According to LDA, Sc$_2$Se$_3$ (No. 70) (+3% [001] uniaxial strain) has a computed smallest direct gap of 0.460 eV. Experimentally, unstrained Sc2Se3 (Fddd) has a band gap of 2.13 eV.
According to HSE, B2 CsBr ((110) biaxial strain, ε$_∥$ = -2.4%, ε$_⊥$ = 0) has a computed smallest direct gap of 5.671 eV, an energy relative to the unstrained cell of 5.189 meV/atom and a mean in-plane stress, positive in tension of -0.880 GPa. Experiment gives unstrained CsBr (CsCl type, Pm-3m) a band gap of 7.3 eV (mostly low-temperature values).
At the PBEsol0 level, C$_7$H$_3$F$_2$N (No. 11) (pressurized to 3 GPa) shows a computed smallest direct gap of 4.986 eV.
At the r2SCAN-L level, ordered Sn$_{0.75}$Ge$_{0.25}$O$_2$ (No. 71) (constrained to the V$_3$GeO$_8$ lattice) shows a computed smallest direct gap of 3.331 eV.
According to HSE06@PBE, NaMgSb (P4/nmm) (+2% uniaxial strain along [110], other dimensions held) has a computed smallest direct gap of 1.739 eV.
According to DD-r2SCANH+SOC, LiAlS$_2$ (No. 166) has a computed smallest direct gap of 4.221 eV.
At the GGA-PBEsol level, GeSi$_5$ (No. 164) shows a computed smallest direct gap of 0.996 eV.
According to mTASK, Li$_5$NBr$_2$ (No. 71) (-1.5% (001) biaxial strain) has a computed smallest direct gap of 4.651 eV.
According to TASK, BaAl2TiO6 (P4/mmm) (on the lattice of BaAl2HfO6) has a computed smallest direct gap of 1.135 eV.
At the PBEsol0 level, ScCsTe2O8 (P-3m1) shows a computed smallest direct gap of 5.537 eV.
At the HSE level, MgZnMo2N4 (P-3m1) (-1.2% uniaxial strain along [0001]) shows a computed smallest direct gap of 2.565 eV.
At the MVS level, HgTl2PbBr4 (C2/m) (-0.5% biaxial strain in the (100) plane) shows a computed smallest direct gap of 2.419 eV.
At the ωB97X level, Sn$_3$Br$_4$I$_2$ (No. 164) (+2% (0001) biaxial strain) shows a computed smallest direct gap of 6.544 eV.
According to LDA, ZrSn$_2$PtSe$_8$ (No. 10) has a computed smallest direct gap of 0.329 eV.
According to rVV10, ordered WS$_{0.5}$Te$_{0.75}$Se$_{0.75}$ (No. 6) has a computed smallest direct gap of 1.022 eV.
According to evGW0@r2SCAN, C5H5Br2N (Pca21) has a computed smallest direct gap of 5.580 eV.
According to r2SCAN+rVV10, SiH$_3$BrClF (No. 62) has a computed smallest direct gap of 2.566 eV.
At the GLLB-SC level, Sc3SbIn2F14 (Imm2) (at 5 GPa) shows a computed smallest direct gap of 6.234 eV.
At the HISS level, cubic perovskite BaTiO$_3$ shows a computed smallest direct gap of 4.039 eV. Experiment gives it a band gap of 3.41 eV (thermal gap from high-temperature equilibrium conductivity (above 600 C), conductivity minimum vs PO2).
According to r²SCAN, In$_2$PbZnCl$_6$ (No. 148) (constrained to the In$_2$PbMnCl$_6$ lattice) has a computed smallest direct gap of 2.973 eV.
At the DD-r2SCANH level, Ba₄AsBr₅ (Immm) shows a computed smallest direct gap of 3.049 eV.
At the HSE06@PBE level, ordered K$_3$Zn$_{0.5}$Cd$_{0.5}$H$_5$ (No. 121) ((001) biaxial strain, ε$_∥$ = +2%, ε$_⊥$ = 0) shows a computed smallest direct gap of 4.698 eV.
At the HSE06+D3(BJ) level, C$_2$I$_4$O$_2$Pt$_2$ (No. 15) (-1.6% (010) biaxial strain) shows a computed smallest direct gap of 2.644 eV and a hole mass (harmonic mean over directions) of 1.768 m_e.
At the HSE level, In$_2$Al$_5$P$_6$As (No. 160) shows a computed smallest direct gap of 2.729 eV and a median energy of the optical transitions of 5.334 eV.
At the HSE level, ScIn$_2$Al$_2$As$_5$ (No. 160) shows a computed smallest direct gap of 1.242 eV.
According to DSH, coesite (SiO$_2$) (-1.6% (010) biaxial strain) has a computed smallest direct gap of 10.45 eV. In experiments on unstrained SiO2 (P42/mnm), the optical gap is 8.75 eV (single crystal, 290 K, optical absorption threshold).
At the DD-PBE0 level, ordered CaAlSi$_{0.5}$Ge$_{0.5}$O$_4$F (No. 5) shows a computed smallest direct gap of 8.423 eV.
According to DSH, C$_5$H$_{10}$CdN$_4$O$_4$S$_2$ (No. 19) (pressurized to 6 GPa) has a computed smallest direct gap of 6.651 eV.
At the r2SCANh level, C4H16Cl6N2Pt (Immm) (at 4 GPa) shows a computed smallest direct gap of 3.174 eV.
According to HSE, In2CS (P-4m2) has a computed smallest direct gap of 1.169 eV and a hole mass (harmonic mean over directions) of 0.243 m_e.
According to r2SCAN+D3(BJ), LiSbO$_2$ (No. 11) has a computed smallest direct gap of 3.755 eV.
According to HSE06+D3, TiSHCl (No. 160) (+1.6% (0001) biaxial strain) has a computed smallest direct gap of 2.221 eV, a hole mass (harmonic mean over directions) of 0.992 m_e, an energy relative to the unstrained cell of 5.039 meV/atom and a mean in-plane stress, positive in tension of 3.714 GPa.